DFT results

| Compound | Space group | Case | measured | Functional | Remark | Result |
|---|---|---|---|---|---|---|
| iron nickel zinc nitride (FeNi2ZnN) | P4/mmm, #123 | - | - | HSE06 | doubtful: the cells may be in different spin or electronic states, so their differences needn't come from the stated change | largest spin moment on one atom 2.870 μB |
| manganese aluminum fluoride (MnAlF5) | Immm, #71 | (100) in-plane biaxial strain of +1.6% | unstrained MnAlF5 (phase not stated): ordered moment = 4.05 μB (for Mn, 1.2 K) | DD-r2SCANH | - | largest spin moment on one atom 4.503 μB |
| WCrCl4F2 | P-1, #2 | - | - | HSE06 | - | largest spin moment on one atom 3.197 μB |
| intermetallic Ag2CoSn | P6_3/mmc, #194 | - | - | BLYP | doubtful | largest spin moment on one atom 0.000 μB |
| ScSbNi2O6 | R3, #146 | - | ordered moment = 1.72 μB (for Ni, 4 K, neutron powder diffraction) | PBEsol | not the ground state | largest spin moment on one atom 1.569 μB |
| rubidium osmium fluoride (RbOsF6) | R-3m, #166 | - | - | PBEsol+SOC | - | largest spin moment on one atom 2.023 μB; largest orbital moment on one atom, in size 0.146 μB |
| calcium manganese fluoride (CaMnF6) | R-3, #148 | uniaxial [0001] strain of -1.5% | - | HSE06 | - | largest spin moment on one atom 2.644 μB; energy relative to the unstrained cell 0.318 meV/atom; uniaxial stress, positive in tension -0.433 GPa |
| rhombohedral FeBiO3 | - | - | ordered moment = 3.9 μB (for Fe, give or take 0.2, including the spin that spreads onto neighbouring oxygen, at 5 K, by inelastic neutron scattering, on a single crystal) | r2SCAN | - | largest spin moment on one atom 3.881 μB |
| vanadium platinum oxide (VPtO4) | I4_1md, #109 | - | - | TASK | not the ground state | largest spin moment on one atom 1.118 μB |
| calcium vanadium oxide (CaVO3) | Cmcm, #63 | - | - | HSE06 | - | largest spin moment on one atom 0.788 μB |
| CuAgCoBr4 | I-4 | +1.5% uniaxial strain along [110] | - | PBEsol | - | largest spin moment on one atom 2.282 μB; energy relative to the unstrained cell 0.317 meV/atom; uniaxial stress, positive in tension 0.259 GPa |
| CuSiO3 | Pmma, #51 | +1% biaxial strain in (001), no Poisson relaxation | - | r2SCAN+D3(BJ) | not the ground state | largest spin moment on one atom 0.723 μB; energy relative to the unstrained cell 1.622 meV/atom; mean in-plane stress, positive in tension 2.261 GPa |
| V2Rb2Br3Cl3 | Pm, #6 | - | - | mTASK | not the ground state | largest spin moment on one atom 2.818 μB |
| Eu4MgSe2Te3 | R3m | - | - | PBEsol+U | - | largest spin moment on one atom 6.739 μB |
| LiLa2RuO6 | P21/c | - | ordered moment = 2.2 μB (for Ru, give or take 0.2, by neutron diffraction) | SOGGA | not the ground state | largest spin moment on one atom 1.877 μB |
| NiCuGe3O8 | Cm, #8 | (100) in-plane biaxial strain of -0.75% | - | r2SCAN | - | largest spin moment on one atom 1.676 μB; energy relative to the unstrained cell 1.617 meV/atom; mean in-plane stress, positive in tension -3.380 GPa |